Calculated properties

| Compound | Symmetry | System | Functional | Remark | Mean atomic volume [Å³ per atom] | experimental value |
|---|---|---|---|---|---|---|
| InGaB₂As₄ | Amm2 | - | HISS | - | 18.8 | - |
| BaCuAlSi₂ | I-4m2 | - | r2SCAN+SOC | - | 19.8 | - |
| W4Si7Ge | Imm2 | - | DFT-HSE06 | - | 13.6 | - |
| Cs₃AuI₂ | I4/mmm | - | revTPSS | - | 57.5 | - |
| Hf3SnO8 | P-43m | - | PET-OMat-S (machine-learned potential) | - | 11.2 | - |
| MnPt₇ | I4/mmm | - | r2SCAN-L | - | 15.5 | - |
| Au₄Al | I4/m | - | DFT-r2SCAN | - | 16.9 | Au4Al (P213): volume 16.59 Å³/atom (diffraction) |
| RbBe₃ZnPAs₂ | Pmm2 | - | DFT-HSE06 | - | 18.6 | - |
| Sr2Pd2Au2SiGe3 | C2 | - | DFT-PBEsol | - | 19.8 | - |
| YNiB₂ | Amm2 | at 4 GPa | r2SCAN+rVV10+SOC | - | 13.2 | - |
| Ba2SeS | P4/mmm | - | DFT-PBEsol | - | 33.5 | - |
| Zr₂PdSb₃ | P-4m2 | -1.5% biaxial strain in the (001) plane | SCAN | - | 21.8 | - |
| monoclinic WO₃ | P2₁/c | - | PET-OMAD-S (machine-learned potential) | doubtful | 13.7 | volume 13.24 Å³/atom (diffraction) |
| Pb2HfZrO6 | P1 | - | rev-vdW-DF2 | - | 14.3 | - |
| TaV₃Rh₄ | I4/mmm | - | PET-OMat-S (machine-learned potential) | - | 14.3 | - |
| Zr₂TaRu₆In₃ | Cmmm | - | r2SCAN+SOC | - | 16.6 | - |
| BaSr₃SnGe₃ | Pmm2 | - | DFT-PBEsol | - | 30.5 | - |
| Zr₅Si | R32 | - | vdW-DF2 | - | 22.8 | - |
| B2 RhZr | - | - | DFT-PBEsol | - | 17.2 | volume 17.24 Å³/atom (diffraction) |
| Y₆SnGeC₂ | Fm-3m | - | DFT-HSE06 | - | 22.7 | - |
| NbS₂ | R-3m | -0.5% biaxial strain in the (0001) plane | GFN1-xTB (tight binding) | - | 15.9 | - |
| CsIF₆ | R-3 | -2% biaxial strain in the (10-10) plane | DFT-PBEsol | - | 19.0 | - |
| La₂Ir₂GeSi | P4mm | - | DFT-PBEsol | - | 21.0 | - |
| RbNaMgO₂ | C2/c | at 15 GPa | MACE-MPA-0 (machine-learned potential) | - | 13.7 | - |
| Zr8Fe3Ni | P422 | - | MACE-MPA-0 (machine-learned potential) | - | 18.6 | - |
| Rb₄TeHI | I4mm | - | DFT-HSE06 | - | 41.7 | - |
| MgZrIrIn | F-43m | +3% biaxial strain in the (001) plane | r2SCANh | - | 18.2 | - |
| ThCr2Si2-type LaCo₂Si₂ | I4/mmm | - | BEEF-vdW | - | 16.1 | volume 16.27 Å³/atom (diffraction) |
| Hf₂V₃Ag | R-3m | - | MACE-MPA-0 (machine-learned potential) | - | 16.9 | - |
| CdO | I4/m | +1.2% uniaxial strain along [100] | DFT-HSE06 | - | 19.4 | unstrained CdO (Fm-3m): volume 12.94 Å³/atom (diffraction) |
| Mg4CdSe5 | R3m | - | DFT-r2SCAN | - | 26.8 | - |
| GaAl₄AsSb₄ | R3m | +1.5% biaxial strain in the (0001) plane | DFT-PBEsol | - | 28.5 | - |